Simulation summary

Formula & Symmetry & Theory & Remark & Magnetic moment [Bohr magnetons per atom] & lab value \\
\hline
rhombohedral bismuth telluride (Bi$_{3}$Te$_{4}$) & R$\bar{3}$m, no. 166 & PBEsol & - & 0.00 & - \\
orthorhombic ordered HgSe$_{0.25}$S$_{0.75}$ & Pmn2$_{1}$, no. 31 & r2SCAN+rVV10 & - & 0.00 & - \\
rhombohedral silver chromium selenide (AgCrSe$_{2}$) & R3m, no. 160 & r2SCAN+rVV10 & - & 0.00 & saturation moment per atom 0.7 μB (hexagonal delafossite-type, polar R3m, single crystal, in a saturating field, pulsed-field magnetization) \\
trigonal La$_{2}$SF$_{4}$ & P$\bar{3}$m1, no. 164 & HSE06 & - & 0.00 & - \\
Sr16GeV7O32 & P-1 & r2SCAN+U & the magnetic order is undecided & 0.02 & - \\
hexagonal zirconium mercury antimonide (Zr$_{10}$Hg$_{3}$Sb$_{3}$) & P$\bar{6}$2m, no. 189 & r2SCAN & - & 0.00 & - \\
ZrTiPd & P4/nmm & r2SCAN+rVV10 & - & 0.00 & - \\
tetragonal ordered Mg$_{0.75}$Cd$_{0.25}$Te & P$\bar{4}$m2, no. 115 & r2SCAN+rVV10 & - & 0.00 & - \\
orthorhombic intermetallic La$_{3}$Pt$_{2}$Zn$_{3}$ & Cmcm, no. 63 & r2SCAN & - & 0.00 & - \\
LaSc2Se4 & Cmcm & r2SCAN & - & 0.00 & - \\
Ho3Fe5O12 & Ia-3d & r2SCAN+U & 4f moments left out & 0.25 & saturation moment per atom 0.76 μB (0 K) \\
triclinic cadmium manganese fluoride (CdMn$_{23}$F$_{48}$) & P1, no. 1 & r2SCAN+U & - & 0.07 & - \\
orthorhombic scandium titanium oxide (Sc$_{2}$TiO$_{5}$) & Cmcm, no. 63 & r2SCAN+U & - & 0.00 & - \\
orthorhombic hafnium tin oxide (HfSnO$_{3}$) & Amm2, no. 38 & r2SCAN+rVV10 & - & 0.00 & - \\
Cs2NaGaP2 & Ibam & r2SCAN+rVV10 & - & 0.00 & - \\
SrRhGa6 & P4/mmm & r2SCAN & - & 0.00 & - \\
orthorhombic Cd$_{4}$OS$_{3}$ & Pmn2$_{1}$, no. 31 & HSE06+D3 & - & 0.00 & - \\
rhombohedral calcium gallium antimonide (CaGa$_{2}$Sb$_{2}$) & R$\bar{3}$m, no. 166 & r2SCAN & - & 0.00 & - \\
tetragonal lithium zinc tin telluride (Li$_{2}$ZnSnTe$_{4}$) & I$\bar{4}$2m, no. 121 & r2SCAN+rVV10 & - & 0.00 & - \\
orthorhombic magnesium tin nitride (MgSnN$_{2}$) & Pna2$_{1}$, no. 33 & HSE06 & - & 0.00 & - \\
NaCaAsO4 & Cmcm & r2SCAN & - & 0.00 & - \\
tetragonal lanthanum ruthenium aluminum germanide (LaRuAl$_{4}$Ge$_{2}$) & P4/mmm, no. 123 & r2SCAN+rVV10 & - & 0.00 & - \\
orthorhombic calcium aluminum antimonide (Ca$_{5}$Al$_{2}$Sb$_{6}$) & Pbam, no. 55 & r2SCAN & - & 0.00 & - \\
triclinic calcium chromium vanadium oxide (Ca$_{7}$CrV$_{8}$O$_{16}$) & P1, no. 1 & HSE06 & - & 0.00 & - \\